First-principles data

## Cu6AlBi (space group #25)
DFT-PBE results
formation energy per atom: 0.03 eV/atom

## YSc2AlN4 (space group #160)
DFT-PBE results
D_calc: 4.711 g/cm³
⟨d_NN⟩: 2.235 angstrom
a-axis length: 3.204 angstrom
c-axis lattice parameter: 31.13 angstrom
average distance from the Al site to its 6 nearest neighbors: 2.166 angstrom

## Ti4In2CN (space group #164), [11-20] axis strained uniaxially by +1.5%
DFT-PBEsol results
mean transverse normal strain: -0.318 %

## ordered Sc0.8In0.2N (space group #139), [110] axis strained uniaxially by +1%
DFT-PBEsol results
remark: doubtful: the gap is so narrow that the bands may be crossed or inverted
calculated bandgap: 0.10 eV

## TaInS2 (space group #187)
DFT-PBEsol results
formation energy per atom: -1.03 eV/atom

## GeSi3O8 (space group C2/m), +2% biaxial strain in the (100) plane, other dimensions held
DFT-PBE results
calculated bandgap: 3.16 eV

## ordered Fe3Ga0.5In0.5 (space group #123), at a pressure of 10 GPa
MACE-MPA-0 (machine-learned potential) results
volume per atom: 12.4 Å³ per atom

## SnC3O8 (space group #12)
DFT-PBEsol results
remark: doubtful
orientationally averaged effective hole mass (harmonic average): 0.636 m0

## manganese metagermanate (space group #161)
DFT-PBE results
a-axis length: 5.197 angstrom
c-axis lattice parameter: 13.32 angstrom
D_calc: 5.615 g/cm³
⟨d_NN⟩: 1.946 angstrom
shortest O–X distance (X in the first shell): 1.911 angstrom
longest O–X distance (X = first-shell neighbor): 2.308 angstrom
experiment: MnGeO3 (orthopyroxene, Pbca): density 4.777 g/cm³ (calculated from lattice constants, X-ray diffraction)

## Ge2SnN4 (space group #160)
revPBE results
electron band mass: 0.15 m0

## Ca3Mn2O7 (space group #63), (001) in-plane biaxial strain of -3.6%, no out-of-plane cell relaxation
DFT-PBEsol results
highest spin magnetic moment among all atomic sites: 2.553 μB
half-trace of the in-plane stress tensor (compression negative): -17.94 GPa

## CoNiSi4 (space group #166), ε_biax = -0.5% in the (10-10) plane
DFT-PBEsol results
density of electronic states g(E) within roughly 0.2 eV on either side of the Fermi level: 0.176 states/eV per atom
strain energy: 0.639 meV per atom
half-trace of the in-plane stress tensor (compression negative): -1.625 GPa

## Y3C2Br (space group #164), (0001) in-plane biaxial strain of +1.5%, no out-of-plane cell relaxation
DFT (LDA) results
remark: without LO-TO splitting
highest phonon wavenumber at q = 0 (without LO–TO splitting): 532 cm-1

## MoCo (space group #187), constrained to the MoRu lattice
DFT-r2SCAN results
net magnetization: 0.67 μ_B/atom

## SrSnBr4 (space group #129)
MACE-MPA-0+D3(BJ) (machine-learned potential) results
remark: without LO-TO splitting
highest phonon wavenumber at q = 0 (without LO–TO splitting): 208 cm-1

## SeICl (space group R-3)
r²SCAN+rVV10 results
calculated lowest direct bandgap: 1.392 eV

## FeCrGaO4 (space group #74)
PBE+U results
net magnetization: 0.14 μ_B/atom

## NaBiHf2O6 (space group #123), at a pressure of 20 GPa
GW (G0W0 from PBE) results
calculated lowest direct bandgap: 3.864 eV

## GST (space group #8)
PET-OMAD-S (machine-learned potential) results
formation energy per atom: -0.07 eV/atom
experiment: Ge2Sb2Te5 (layered tetradymite-like, P-3m1): formation enthalpy -96.16 kJ/mol (298 K, silver-saturated, extrapolated from 455-505 K, EMF of galvanic cells)

## CuPt-ordered GaAs0.5Sb0.5, [0001] axis strained uniaxially by -1%
PBEsol+D3 results
density of electronic states g(E) within roughly 0.2 eV on either side of the Fermi level: 0.025 states/eV per atom

## ordered Hf0.5Ti0.5Si2 (space group #22), at a pressure of 7.5 GPa
PET-OMat-S (machine-learned potential) results
volume per atom: 14.5 Å³ per atom

## Ca2BiTaO6 (space group I4/m), at 10 GPa
DFT-PBE results
a-axis length: 5.676 angstrom
c-axis lattice parameter: 8.363 angstrom
D_calc: 6.978 g/cm³
⟨d_NN⟩: 2.092 angstrom
shortest O–X distance (X in the first shell): 1.959 angstrom
longest O–X distance (X = first-shell neighbor): 1.978 angstrom

## NaNCO (space group R3m), +0.8% uniaxial strain along [0001]
DFT-PBE results
volume per atom: 14.9 Å³ per atom
experiment: unstrained NaNCO (R3m): volume 13.93 Å³/atom (diffraction)

## TlIn2P3 (space group #156), [1-100] axis strained uniaxially by +4.5%
SevenNet-l3i5 (machine-learned potential) results
strain energy: 12.80 meV per atom
uniaxial stress (+ tensile, − compressive): 3.378 GPa

## BAlSb2 (space group #160), ε_biax = -0.5% in the (0001) plane
DFT-PBE results
a-axis length: 4.028 angstrom
c-axis lattice parameter: 20.45 angstrom
D_calc: 4.877 g/cm³
⟨d_NN⟩: 2.401 angstrom
shortest Al–X distance (X in the first shell): 2.580 angstrom
longest Al–X distance (X = first-shell neighbor): 2.695 angstrom

## Sc5Al2N7 (space group C2/m)
DFT-PBE results
calculated lowest direct bandgap: 1.212 eV

## CrTiZrN3 (space group Imm2), +1% biaxial strain in the (001) plane
DFT-PBE results
density of electronic states g(E) within roughly 0.2 eV on either side of the Fermi level: 0.359 states/eV per atom
spin polarization near E_F: -19.75 %
highest spin magnetic moment among all atomic sites: 2.158 μB
strain energy: 2.872 meV per atom
half-trace of the in-plane stress tensor (compression negative): 4.583 GPa

## CuPt-ordered Ga2PAs (space group R3m)
DFT-PBE results
minimum optical phonon frequency ω_min at the Γ point (imaginary modes negative): 69.14 cm-1

## HfTi2VO8 (space group #8)
DFT-r2SCAN results
a-axis length: 12.42 angstrom
lattice constant b: 3.801 angstrom
c-axis lattice parameter: 6.623 angstrom
D_calc: 5.034 g/cm³
⟨d_NN⟩: 1.863 angstrom
lattice parameter β (conventional cell): 107.0 °

## PtPdSi2 (space group #11), ε_biax = -3% in the (010) plane
DFT-PBEsol results
longest Pd–X distance (X = first-shell neighbor): 2.844 angstrom
strain perpendicular to the (010) plane: 3.668 %

## Fe6GaBi (space group P-6m2), spins ferromagnetic
DFT-PBE results
volume per atom: 13.8 Å³ per atom

## NbSiC2 (space group #156), [0001] axis strained uniaxially by -1.2%
DFT-r2SCAN results
density of electronic states g(E) within roughly 0.4 eV on either side of the Fermi level: 0.200 states/eV per atom
strain energy: 2.302 meV per atom
uniaxial stress (+ tensile, − compressive): -4.703 GPa